CaSnO3 [No. 148], Sc dopant on a Sn site (Sc_Sn), 1 in 8 by r²SCAN → computed widest gap near the Fermi level 3.799 eV, computed gap between filled and empty levels 0.000 eV; vs measured: undoped CaSnO3 (R-3): band gap 4.4 eV (powder, optical absorption)
Pt3Au2 [P-3m1], Ag substituting for Au, 1 in 14 by r²SCAN → lattice constant a 2.794 Å, lattice constant c 11.92 Å, mean distance from the doped site to its 12 nearest neighbours 2.836 Å, change in volume per atom -0.118 %
ZrTiPd [No. 129], (100) surface, 7.9 Å film by r²SCAN+rVV10 → work function 3.7 eV
HfSn4SSe9, Al dopant on a Sn site (Al_Sn) (site 2 of 4) in a sheet, 12.5% Al by r²SCAN+rVV10 (remark: doubtful) → net spin moment of the cell 0.337 μB, largest spin moment on one atom 0.064 μB
Ag2CdSnTe2SSe [No. 1] by GGA-PBEsol → onset of strong absorption (10 per μm) 1.091 eV, reflectance at 589 nm 27.87 %, refractive index at 589 nm 2.953, extinction coefficient at 589 nm 0.866, refractive index at 193 nm 1.579, extinction coefficient at 193 nm 2.025
Mg3In2O6 [R3m], Pb substituting for In (5-fold site), 1 in 6 by DFT-LDA (remark: doubtful: the cells may differ in a second way, such as a distortion that only some of them made, so their differences needn't come from the stated change) → computed widest gap near the Fermi level 1.106 eV
Co2Al5 [No. 194], Pd dopant on an Al site (Pd_Al) (next to 6 Al and 6 Co), 1 in 20 by MS0 (remark: doubtful: it includes the strain energy of another functional's geometry) → substitution energy 0.0 eV
La8Al2Ge [No. 12], (001) surface, 6.7 Å film by HISS → density of states within about 0.2 eV of the Fermi level 0.836 states/eV per atom
ordered Hf1.5Zr1.5CN2 [No. 156], O dopant on a C site (O_C) (next to 6 Zr), 1 in 6 by DFT-LDA → density of states within about 0.4 eV of the Fermi level 0.272 states/eV per atom
MoAs2 [No. 36], (110) surface, 9.3 Å film by optB88-vdW → computed band gap 0.0 eV; vs measured: bulk MoAs2 (C2/m): band gap 0 eV (a metal, no gap)
ordered Cd0.4Zn0.6S [No. 5], Al dopant on a Zn site (Al_Zn) (site 2 of 2), 1 in 9 by GGA-PBEsol → substitution energy 0.6 eV
SiO2 [No. 1], neutral interstitial B atom (B_i), 24-atom cell by r²SCAN → net spin moment of the cell 1 μB, largest spin moment on one atom 0.354 μB
La2STe2 [No. 36], (100) surface, 9.0 Å film by N12-SX → ionization energy 4.7 eV
ordered Mg0.75Zn0.25O [No. 12], neutral Mg-site vacancy (V_Mg) (site 3 of 3), 32-atom cell by DFT-LDA (remark: doubtful: the moment doesn't fit the electron count, so bands are partly filled on this k-mesh) → computed widest gap near the Fermi level 2.533 eV, computed gap between filled and empty levels 0.000 eV
ordered Ba0.5Ca0.5N2 [No. 5], O dopant on a N site (O_N) (site 2 of 2), 1 in 16 by MGGAC → density of states within about 0.4 eV of the Fermi level 0.473 states/eV per atom
MgBeSn2P4 [No. 82] by DD-RSH-CAM → computed widest gap near the Fermi level 1.875 eV, computed gap between filled and empty levels 1.875 eV
SrBiO2Cl [No. 11], (010) surface, 4.2 Å film by GGA-PBEsol → electron affinity 2.6 eV
CsRbSb2S4 [C2], (100) surface, 11.8 Å film by vdW-DF-C09 (remark: doubtful: it includes the strain energy of another functional's geometry) → surface energy 0.3 J/m²
CsAsH [No. 12], neutral H-site vacancy (V_H), 54-atom cell, from the pure elements by MACE-MPA-0 (machine-learned potential) (remark: doubtful: it relaxed to a cell whose proportions differ from the given one's by over 8%) → formation energy 0.3 eV
Ga6Te4SeS, neutral Te vacancy (site 4 of 4) in a sheet, 60-atom cell by HSE (remark: doubtful) → ionization energy 5.8 eV
Mg2LaSnGe [I4mm], (100) surface, 13.2 Å film by MS-PBEl → density of states within about 0.2 eV of the Fermi level 0.623 states/eV per atom
LaAuS2 [No. 12], (010) surface, 4.6 Å film by HSE03 → electron affinity 3.0 eV
TiNbCo4Al2 [P-4m2] by r²SCAN+rVV10 → density of states within about 0.4 eV of the Fermi level 0.766 states/eV per atom
Pd4Ag3Ga [I4/mmm] by GGA-PBEsol → density of states within about 0.2 eV of the Fermi level 0.241 states/eV per atom, shear modulus (Hill average) 44.03 GPa, Young's modulus (Hill average) 121.0 GPa, elastic constant C11 216.5 GPa, elastic constant C12 106.3 GPa, elastic constant C13 153.0 GPa